{"compound": "Ni2O3", "space_group": "C2/m", "method": "DFT (r2SCAN)", "volume [Å³ per atom]": 9.2}
{"compound": "As2O3", "space_group": "P-3m1", "method": "DFT (PBE)", "volume [Å³ per atom]": 11.9, "measured": "As2O3 (P21/c): volume 16.56 Å³/atom (diffraction)"}
{"compound": "triclinic GaTe₂S₄Cl₃", "space_group": "#2", "method": "r²SCAN+D4", "volume [Å³ per atom]": 29.7}
{"compound": "rhombohedral YbMnS₂", "space_group": "#166", "method": "DFT (r2SCAN)", "largest atomic moment [μB]": 4.36, "magnetisation [T]": 0.75, "size of the spin polarisation at Fermi level [%]": 99, "lead of parallel spins over the best other order [meV per magnetic atom]": 9}
{"compound": "orthorhombic LaMn₂BiO", "space_group": "#63", "method": "r²SCAN+rVV10", "formation energy [eV per atom]": -1.46}
{"compound": "monoclinic Na₂OsCl₆", "space_group": "#14", "method": "DFT (r2SCAN)", "volume [Å³ per atom]": 23.8}
{"compound": "monoclinic SrCrSiO₄", "space_group": "#15", "method": "r²SCAN+U", "volume [Å³ per atom]": 13.4}
{"compound": "monoclinic AgRhP₂Se₆", "space_group": "#13", "method": "r²SCAN+rVV10", "energy above competing phases [meV/atom]": -1}
{"compound": "Li3AuS2", "space_group": "Ibam", "method": "DFT (PBE)", "density [g/cm³]": 4.50, "energy above competing phases [meV/atom]": -9, "cohesive energy [eV/atom]": 3.39}
{"compound": "orthorhombic AgHgSBr", "space_group": "#19", "method": "r²SCAN+rVV10", "formation energy [eV per atom]": -0.34}
{"compound": "cubic Ba₂MgF₆", "space_group": "#225", "method": "r²SCAN+rVV10", "net magnetic moment [μB per atom]": 0.00}
{"compound": "Sr2LaVO6", "space_group": "Cmc21", "method": "DFT (PBE)", "density [g/cm³]": 4.55, "energy above competing phases [meV/atom]": -15, "cohesive energy [eV/atom]": 6.17}
{"compound": "Cs3AuPb4", "space_group": "Pmmn", "method": "DFT (r2SCAN)", "volume [Å³ per atom]": 45.7}
{"compound": "cubic MgInF₃", "space_group": "#221", "method": "hybrid DFT (HSE06)", "volume [Å³ per atom]": 13.8}
{"compound": "cubic CsPbBr3", "space_group": "Pm-3m", "method": "r²SCAN+rVV10", "formation energy [eV per atom]": -1.46}
{"compound": "rhombohedral GdYIr₃Ga", "space_group": "#160", "method": "DFT (r2SCAN)", "remark": "the magnetic order is undecided", "largest atomic moment [μB]": 7.06, "magnetisation [T]": 0.77, "size of the spin polarisation at Fermi level [%]": 5, "lead of parallel spins over the best other order [meV per magnetic atom]": 2}
{"compound": "monoclinic Cs₆InAs₃", "space_group": "#11", "method": "hybrid DFT (HSE06)", "theoretical least direct gap [eV]": 1.43}
{"compound": "rhombohedral TlS", "space_group": "#166", "method": "r²SCAN+rVV10", "density [g/cm³]": 7.94, "energy above competing phases [meV/atom]": 3, "cohesive energy [eV/atom]": 3.04, "states at Fermi level [per eV per atom]": 0.07, "measured": "TlS (tetragonal, I4/mcm): density 7.61 g/cm³"}
{"compound": "hexagonal YAgGe", "space_group": "#189", "method": "DFT (r2SCAN)", "formation energy [eV per atom]": -0.72}
{"compound": "tetragonal BaLa₂H₆", "space_group": "#139", "method": "DFT (r2SCAN)", "largest atomic moment [μB]": 0.03, "magnetisation [T]": 0.04, "size of the spin polarisation at Fermi level [%]": 14, "lead of parallel spins over the best other order [meV per magnetic atom]": 5}
{"compound": "rhombohedral MgAl₃TiN₅", "space_group": "#160", "method": "hybrid DFT (HSE06)", "formation energy [eV per atom]": -1.43}
{"compound": "KLiS", "space_group": "P63/mmc", "method": "DFT (r2SCAN)", "volume [Å³ per atom]": 22.7}
{"compound": "hexagonal MgH(BH₄)", "space_group": "#169", "method": "a fit to the RPA's screening (on r²SCAN's bands)", "inverse range of the screening [Å⁻¹]": 1.13}
{"compound": "orthorhombic Pd₈PtSe", "space_group": "#65", "method": "DFT (PBE)", "formation energy [eV per atom]": -0.07}
{"compound": "EuRu4P12", "space_group": "Im-3", "method": "DFT (r2SCAN)", "density [g/cm³]": 5.87, "energy above competing phases [meV/atom]": -5, "cohesive energy [eV/atom]": 4.72, "states at Fermi level [per eV per atom]": 0.21}
{"compound": "monoclinic HfSeS₂", "space_group": "#6", "method": "HSE06+D3", "net magnetic moment [μB per atom]": 0.00}
{"compound": "Mn2WMoO6", "space_group": "P1", "method": "r²SCAN+U", "density [g/cm³]": 6.83}
{"compound": "Tl4MnS3", "space_group": "P-3m1", "method": "DFT (r2SCAN)", "formation energy [eV per atom]": -0.57}
{"compound": "trigonal Mg₂MnPBr₃", "space_group": "#156", "method": "r²SCAN+rVV10", "energy above competing phases [meV/atom]": 20}
{"compound": "monoclinic Y₂NCl₃", "space_group": "#12", "method": "DFT (PBE)", "theoretical least direct gap [eV]": 2.68}
{"compound": "trigonal LiFeRuI₆", "space_group": "#149", "method": "DFT (r2SCAN)", "formation energy [eV per atom]": -0.48}
{"compound": "chalcopyrite ZnGeN₂", "method": "hybrid DFT (HSE06)", "net magnetic moment [μB per atom]": 0.00}